Benchmark for CeSb2 (Cmce)

Band gap: calculated: r2SCAN+rVV10 0.00 eV | lab: 0 eV (a metal, no gap)